{"compound": "orthorhombic ZrAu3", "space_group": "Pmmn", "system": "(101) surface", "method": "r2SCAN+rVV10", "E_vac − EF [eV]": 5.0}
{"compound": "trigonal Sn5As2Te2", "space_group": "P-3m1", "system": "(0001) surface", "method": "r2SCAN+rVV10", "E_vac − EF [eV]": 4.0}
{"compound": "L10 MnGa", "space_group": "P4/mmm", "system": "(101) surface", "method": "r2SCAN", "E_vac − EF [eV]": 4.5}
{"compound": "hexagonal Ta2OsAl3", "space_group": "P6_3/mmc", "system": "(21-30) surface", "method": "PBEsol", "E_vac − EF [eV]": 4.2}
{"compound": "tetragonal ZrNb2SnH6", "space_group": "I4/mmm", "system": "(109) surface", "method": "r2SCAN", "E_vac − EF [eV]": 4.1}
{"compound": "TaV2O4F2", "space_group": "P42/mnm", "system": "(110) surface", "method": "r2SCAN", "E_vac − EF [eV]": 4.8}
{"compound": "orthorhombic Mn2Pd5Sn", "space_group": "Pbam", "system": "(010) surface", "method": "r2SCAN", "E_vac − EF [eV]": 4.7}
{"compound": "tetragonal NdBiTe", "space_group": "P4/nmm", "system": "(110) surface", "method": "r2SCAN+rVV10", "E_vac − EF [eV]": 4.0}
{"compound": "hexagonal Ta2IrAl3", "space_group": "P6_3/mmc", "system": "(10-10) surface", "method": "r2SCAN", "E_vac − EF [eV]": 4.0}
{"compound": "tetragonal HfTiPt4Zn2", "space_group": "P4/mmm", "system": "(113) surface", "method": "PBEsol", "E_vac − EF [eV]": 4.6}
{"compound": "ThSn2N", "space_group": "P4/nmm", "system": "(102) surface", "method": "r2SCAN+rVV10", "E_vac − EF [eV]": 3.7}
{"compound": "NaTa3Ir3CuSn2Sb2", "space_group": "R3m", "system": "(11-20) surface", "method": "r2SCAN", "E_vac − EF [eV]": 4.3}
{"compound": "hexagonal Hf5Si3B", "space_group": "P6_3/mcm", "system": "(10-12) surface", "method": "r2SCAN", "E_vac − EF [eV]": 4.0}
{"compound": "orthorhombic CoGe2", "space_group": "Cmce", "system": "(111) surface, no spin", "method": "r2SCAN", "E_vac − EF [eV]": 4.6}
{"compound": "HfZrSb", "space_group": "Pnma", "system": "(210) surface", "method": "r2SCAN", "E_vac − EF [eV]": 4.0}
{"compound": "tetragonal CaFe2As2", "space_group": "I4/mmm", "system": "(001) surface", "method": "r2SCAN", "E_vac − EF [eV]": 1.8, "lab value": "work function = 2.7 eV (122-type iron arsenide, (001) face, photoemission spectroscopy)"}
{"compound": "hexagonal BaAg4Cd", "space_group": "P6/mmm", "system": "(20-23) surface", "method": "PBEsol", "E_vac − EF [eV]": 3.5}
{"compound": "orthorhombic HfGe2", "space_group": "Fddd", "system": "(111) surface", "method": "r2SCAN", "E_vac − EF [eV]": 4.3}
{"compound": "trigonal Fe2Ni", "space_group": "P-3m1", "system": "(21-30) surface", "method": "r2SCAN", "E_vac − EF [eV]": 4.5}
{"compound": "hexagonal LiMo3O6", "space_group": "P6_322", "system": "(0001) surface", "method": "r2SCAN", "E_vac − EF [eV]": 2.2}
{"compound": "cubic Ti3Cu", "space_group": "Pm-3n", "system": "(100) surface", "method": "PBEsol", "E_vac − EF [eV]": 3.9}
{"compound": "tetragonal WTc", "space_group": "P4_2/mmc", "system": "(221) surface", "method": "r2SCAN", "E_vac − EF [eV]": 4.4}
{"compound": "tetragonal Ru5Si3", "space_group": "P4/mmm", "system": "(103) surface", "method": "r2SCAN", "E_vac − EF [eV]": 4.9}
{"compound": "Mg2RuPtIn2", "space_group": "P42/nnm", "system": "(210) surface", "method": "r2SCAN", "E_vac − EF [eV]": 4.0}
{"compound": "tetragonal V2Mo", "space_group": "I4/mmm", "system": "(103) surface", "method": "r2SCAN", "E_vac − EF [eV]": 4.8}
{"compound": "tetragonal Na4Pd2O", "space_group": "I4/mmm", "system": "(110) surface", "method": "r2SCAN", "E_vac − EF [eV]": 2.1}
{"compound": "Sn3AsTe2", "space_group": "P-3m1", "system": "(01-12) surface", "method": "PBEsol", "E_vac − EF [eV]": 4.5}
{"compound": "tetragonal Ta3As2", "space_group": "I4/mmm", "system": "(001) surface", "method": "r2SCAN+rVV10", "E_vac − EF [eV]": 4.6}
{"compound": "tetragonal LiNi2P2", "space_group": "I4/mmm", "system": "(102) surface, no spin", "method": "r2SCAN", "E_vac − EF [eV]": 4.2}
{"compound": "rhombohedral HgIn", "space_group": "R-3m", "system": "(02-21) surface", "method": "r2SCAN+rVV10", "E_vac − EF [eV]": 4.1}
{"compound": "monoclinic Sc5Si2S3", "space_group": "C2/m", "system": "(301) surface", "method": "r2SCAN", "E_vac − EF [eV]": 3.7}
{"compound": "cubic LiTiZn2", "space_group": "Fm-3m", "system": "(111) surface", "method": "PBEsol", "E_vac − EF [eV]": 3.6}